Computed values

With r²SCAN, we obtain for cubic perovskite BaMoO₃ [Pm3̄m] (at 15 GPa) a lowest zone-center optical phonon frequency (negative if imaginary) of 165.9 1/cm.

Calculations on B₃N₂P [Imm2] with PBE yield a bulk modulus of 260 GPa.

With PW91, we obtain for anti-La2O3-type Mg₃Sb₂ ((101̄0) in-plane biaxial strain of -1%) a lowest zone-center optical phonon frequency (negative if imaginary) of 75.33 1/cm.

With LDA, we obtain for tetragonal PbBi₂Nb₂O₉ a mh* (harmonic average over directions) of 0.864 m0.

Measurements on PdAs2 (Pa-3) find a volume of 17.81 Å³/atom (diffraction). With LDA, we obtain for PdAs2 [C2/c] a V/N of 18.9 Å^3/atom.

Calculations on WMoS₃Se [P3m1] with r2SCAN+D3(BJ)-ATM yield a mh* (harmonic average over directions) of 0.768 m0.

With SCAN, we obtain for MoSiC₂ [P3m1] (+1.5% [0001] uniaxial strain) a computed band gap of 0.00 eV.

With MACE-MPA-0 (machine-learned potential), we obtain for GaBiO₄ [P3₁21] a GH of 4.90 GPa, a polycrystalline Young's modulus (Hill) of 13.77 GPa, an elastic stiffness coefficient c11 of 37.90 GPa, an elastic stiffness coefficient c12 of 22.14 GPa, an elastic stiffness coefficient c13 of 11.24 GPa and an elastic stiffness coefficient c33 of 51.80 GPa.

With MACE-MPA-0 (machine-learned potential), we obtain for TaNbN [Cm] a GH of 98.57 GPa, a polycrystalline Young's modulus (Hill) of 264.4 GPa, a VRH Poisson's ratio of 0.341, a vL (polycrystal) of 5.923 km s⁻¹, a polycrystalline transverse sound velocity of 2.910 km s⁻¹ and a Debye temperature from elastic constants of 406.7 K.

With PBE, we obtain for In₆GaSb [P6̄m2] a V/N of 26.9 Å^3/atom.

Calculations on hcp Y ((0001) in-plane biaxial strain of +2.4%) with PBEsol yield a D(E) averaged from about 0.2 eV below to about 0.2 eV above EF of 1.863 states/eV per atom, an average Fermi velocity of 2.804 10⁵ m/s, an E(ε) − E(0) of 9.041 meV per atom and a half-trace of the in-plane stress tensor (compression negative) of 2.007 GPa.

As measured, Si (Fd-3m) has a volume of 20.02 Å³/atom (300 K, diffraction). With rSCAN, we obtain for 4H-Si [P6₃/mmc] a V/N of 20.1 Å^3/atom.

In experiments on unstrained LiGaO2 (Pna21), the band gap is 5.2 eV. Calculations on alpha-LiGaO2 [R-3m] (-1.2% uniaxial strain along [11-20]) with PBE0@PBE yield a computed min. direct gap of 6.735 eV.

Experimentally, GaSe (P-6m2) has a C11 of 105 GPa (ε, single crystal, Brillouin scattering), a C12 of 29 GPa (295 K, ultrasound) and a C13 of 12 GPa (295 K, ultrasound). Calculations on GaSe [P6̄m2] with LDA yield a GH of 18.98 GPa, a polycrystalline Young's modulus (Hill) of 47.44 GPa, an elastic stiffness coefficient c11 of 102.5 GPa, an elastic stiffness coefficient c12 of 29.15 GPa and an elastic stiffness coefficient c13 of 12.16 GPa.

Calculations on Ir2ZnC2 [I4/mmm] with SevenNet-l3i5 (machine-learned potential) (remark: doubtful: it relaxed to a cell whose proportions differ from the given one's by over 8%) yield a lowest zone-center optical phonon frequency (negative if imaginary) of 59.28 1/cm.

Experimentally, CaSn (Cmcm) has a formation enthalpy of -38 kcal/mol, or -0.824 eV/atom (298 K). Calculations on CaSn [Cmcm] with rSCAN (remark: doubtful: it includes the strain energy of another functional's geometry) yield a ΔEf of -0.74 eV atom⁻¹.